Crystal, Space group, Case, measured, Functional, Remark, Result
InPd₂Au, "P3m1, No. 156", -, -, PW91, -, average DOS within approximately ±0.2 eV of the Fermi level 0.514 states/eV per atom; mean Fermi velocity ⟨vF⟩ 5.441 10⁵ m/s
CdSnS2, P-4m2, on the lattice of CdZnS2, -, rev-vdW-DF2, doubtful, average DOS within approximately ±0.2 eV of the Fermi level 0.163 states/eV per atom
HfSi2, Cmcm, on the lattice of TiSi2, -, DFT-LDA, -, average DOS within approximately ±0.2 eV of the Fermi level 0.176 states/eV per atom
Al2PAs, R-3m, -, -, vdW-DF, -, average DOS within approximately ±0.2 eV of the Fermi level 0.348 states/eV per atom; mean Fermi velocity ⟨vF⟩ 6.646 10⁵ m/s
CsCl-type RhY, -, -, -, DFT (PBEsol), doubtful, average DOS within approximately ±0.2 eV of the Fermi level 0.357 states/eV per atom; mean Fermi velocity ⟨vF⟩ 3.721 10⁵ m/s
γ-VH₂, -, -, -, r2SCAN meta-GGA, -, "average DOS within approximately ±0.2 eV of the Fermi level 0.460 states/eV per atom; mean Fermi velocity ⟨vF⟩ 3.538 10⁵ m/s; direction-averaged Drude plasma frequency 5.136 eV; product of resistivity and electron mean free path, averaged over directions 7.106 10⁻¹⁶ Ω m²"
HfZrC, R3m, -, -, DFT (PBEsol), -, average DOS within approximately ±0.2 eV of the Fermi level 0.499 states/eV per atom; mean Fermi velocity ⟨vF⟩ 3.923 10⁵ m/s; arithmetic mean of the Voigt and Reuss shear moduli 76.10 GPa; Hill Young's modulus EH 192.7 GPa; stiffness matrix element C11 295.4 GPa; stiffness matrix element C12 70.42 GPa
HfZr₂C₃, "I4/mmm, No. 139", fixed Zr₂TaC₃ cell, -, DFT-LDA, -, average DOS within approximately ±0.2 eV of the Fermi level 0.139 states/eV per atom
ZrTaCN, P4/mmm, -, -, DFT-LDA, -, average DOS within approximately ±0.2 eV of the Fermi level 0.317 states/eV per atom; mean Fermi velocity ⟨vF⟩ 8.952 10⁵ m/s; arithmetic mean of the Voigt and Reuss shear moduli 204.7 GPa; Hill Young's modulus EH 505.6 GPa; stiffness matrix element C11 593.2 GPa; stiffness matrix element C12 262.2 GPa
B2 YAu, Pm-3m, -, -, optB88-vdW, -, average DOS within approximately ±0.2 eV of the Fermi level 0.604 states/eV per atom; mean Fermi velocity ⟨vF⟩ 6.069 10⁵ m/s
CsCl-type FeTi, -, fixed TiRe cell, "unstrained FeTi (B2 (CsCl type), Pm-3m): C11 310 GPa (ultrasonic resonance and velocity), C12 86 GPa (ultrasonic resonance and velocity)", DFT-LDA, -, average DOS within approximately ±0.2 eV of the Fermi level 0.399 states/eV per atom; mean Fermi velocity ⟨vF⟩ 3.027 10⁵ m/s; arithmetic mean of the Voigt and Reuss shear moduli 62.63 GPa; Hill Young's modulus EH 155.5 GPa; stiffness matrix element C11 246.7 GPa; stiffness matrix element C12 27.14 GPa
silver subfluoride (Ag2F), P-3m1, +2% uniaxial strain along [1-100], -, DFT (PBEsol), -, "average DOS within approximately ±0.2 eV of the Fermi level 0.125 states/eV per atom; direction-averaged Drude plasma frequency 4.692 eV; product of resistivity and electron mean free path, averaged over directions 22.72 10⁻¹⁶ Ω m²; strain energy per atom 1.244 meV atom⁻¹; stress along the uniaxial loading direction (positive for tension) 1.362 GPa"
Li, Im-3m, -0.8% biaxial strain in the (001) plane, "unstrained Li (Im-3m): plasma energy 6.4 eV (by fitting optical data), plasma energy 6.4 eV (Drude fit to optical data)", r2SCAN meta-GGA, -, "average DOS within approximately ±0.2 eV of the Fermi level 0.439 states/eV per atom; mean Fermi velocity ⟨vF⟩ 9.303 10⁵ m/s; direction-averaged Drude plasma frequency 6.955 eV; in-plane Drude plasma frequency 6.962 eV; Drude plasma energy ħω_p along the c axis 6.939 eV; product of resistivity and electron mean free path, averaged over directions 9.685 10⁻¹⁶ Ω m²"
Zr₄CN₃, "Pm3̄m, No. 221", -, -, DFT (PBEsol), -, average DOS within approximately ±0.2 eV of the Fermi level 0.290 states/eV per atom
TaMo2, P-3m1, on the lattice of WMo2, -, DFT (PBE), -, average DOS within approximately ±0.2 eV of the Fermi level 0.496 states/eV per atom; mean Fermi velocity ⟨vF⟩ 7.633 10⁵ m/s
rock-salt LaP, "Fm3̄m, No. 225", -, -, PBE+D3, -, average DOS within approximately ±0.2 eV of the Fermi level 0.093 states/eV per atom
Be, "P6₃/mmc, No. 194", -, -, r2SCAN meta-GGA, -, "average DOS within approximately ±0.2 eV of the Fermi level 0.071 states/eV per atom; direction-averaged Drude plasma frequency 6.044 eV; in-plane Drude plasma frequency 6.450 eV; Drude plasma energy ħω_p along the c axis 5.137 eV; product of resistivity and electron mean free path, averaged over directions 18.24 10⁻¹⁶ Ω m²; ρ0λ within the basal plane 16.44 10⁻¹⁶ Ω m²"
fluorite-type Al₂Pt, "Fm3̄m, No. 225", under biaxial strain of +3% in the (110) plane, -, DFT (PBEsol), -, "average DOS within approximately ±0.2 eV of the Fermi level 0.399 states/eV per atom; mean Fermi velocity ⟨vF⟩ 9.656 10⁵ m/s; direction-averaged Drude plasma frequency 7.845 eV; product of resistivity and electron mean free path, averaged over directions 8.312 10⁻¹⁶ Ω m²; mean in-plane stress (negative in compression) 3.766 GPa"
L12 Al₃Sc, -, -, -, revPBE, -, average DOS within approximately ±0.2 eV of the Fermi level 0.345 states/eV per atom; mean Fermi velocity ⟨vF⟩ 6.912 10⁵ m/s
GaRu₂Ta, "Fm3̄m, No. 225", fixed TaNi₂Ga cell, -, DFT-LDA, -, average DOS within approximately ±0.2 eV of the Fermi level 0.055 states/eV per atom
Co₂RhTa, "P4/mmm, No. 123", -, -, DFT-LDA, -, average DOS within approximately ±0.2 eV of the Fermi level 0.868 states/eV per atom; mean Fermi velocity ⟨vF⟩ 3.056 10⁵ m/s
AlLaGe, "I4₁md, No. 109", under biaxial strain of +2.4% in the (001) plane, -, DFT (PBEsol), -, average DOS within approximately ±0.2 eV of the Fermi level 0.252 states/eV per atom; in-plane Drude plasma frequency 1.713 eV; ρ0λ within the basal plane 73.22 10⁻¹⁶ Ω m²; strain energy per atom 10.50 meV atom⁻¹; mean in-plane stress (negative in compression) 2.861 GPa
AuHf₂, "I4/mmm, No. 139", -, -, DFT-LDA, -, average DOS within approximately ±0.2 eV of the Fermi level 0.369 states/eV per atom; mean Fermi velocity ⟨vF⟩ 5.069 10⁵ m/s
MoTaC₂, "P3̄m1, No. 164", -, -, r2SCAN meta-GGA, -, average DOS within approximately ±0.2 eV of the Fermi level 0.562 states/eV per atom; mean Fermi velocity ⟨vF⟩ 3.979 10⁵ m/s
VHfB₂, "P4/mmm, No. 123", -, -, DFT (PBE), -, average DOS within approximately ±0.2 eV of the Fermi level 0.398 states/eV per atom; mean Fermi velocity ⟨vF⟩ 5.929 10⁵ m/s
W₂TaTi, "P4mm, No. 99", -, -, r2SCAN meta-GGA, -, average DOS within approximately ±0.2 eV of the Fermi level 1.106 states/eV per atom; mean Fermi velocity ⟨vF⟩ 4.267 10⁵ m/s; arithmetic mean of the Voigt and Reuss shear moduli 69.17 GPa; Hill Young's modulus EH 187.2 GPa; stiffness matrix element C11 333.5 GPa; stiffness matrix element C12 172.4 GPa
rock-salt YSb, Fm-3m, -, -, DFT (PBE), -, average DOS within approximately ±0.2 eV of the Fermi level 0.143 states/eV per atom
Cu₂MgGe, "Fm3̄m, No. 225", -, -, DFT (PBEsol), -, average DOS within approximately ±0.2 eV of the Fermi level 0.260 states/eV per atom; mean Fermi velocity ⟨vF⟩ 7.510 10⁵ m/s
rock-salt HgS, -, -, -, DFT (PBEsol), -, average DOS within approximately ±0.2 eV of the Fermi level 0.456 states/eV per atom; mean Fermi velocity ⟨vF⟩ 5.736 10⁵ m/s; ΔE relative to the ZB phase 121.1 meV atom⁻¹
ordered Ta₀.₅Nb₀.₅N, "P6̄m2, No. 187", -, -, DFT (PBEsol), doubtful, average DOS within approximately ±0.2 eV of the Fermi level 0.077 states/eV per atom
rock-salt ScAs, -, under biaxial strain of -2% in the (001) plane, -, r2SCAN meta-GGA, -, "average DOS within approximately ±0.2 eV of the Fermi level 0.109 states/eV per atom; direction-averaged Drude plasma frequency 2.757 eV; in-plane Drude plasma frequency 2.795 eV; Drude plasma energy ħω_p along the c axis 2.679 eV; product of resistivity and electron mean free path, averaged over directions 48.90 10⁻¹⁶ Ω m²; ρ0λ within the basal plane 47.84 10⁻¹⁶ Ω m²"
alpha-Pt₂Si, -, 3 GPa, -, DFT (PBEsol), -, "average DOS within approximately ±0.2 eV of the Fermi level 0.247 states/eV per atom; mean Fermi velocity ⟨vF⟩ 10.47 10⁵ m/s; direction-averaged Drude plasma frequency 7.262 eV; in-plane Drude plasma frequency 6.058 eV; Drude plasma energy ħω_p along the c axis 9.209 eV; product of resistivity and electron mean free path, averaged over directions 10.85 10⁻¹⁶ Ω m²"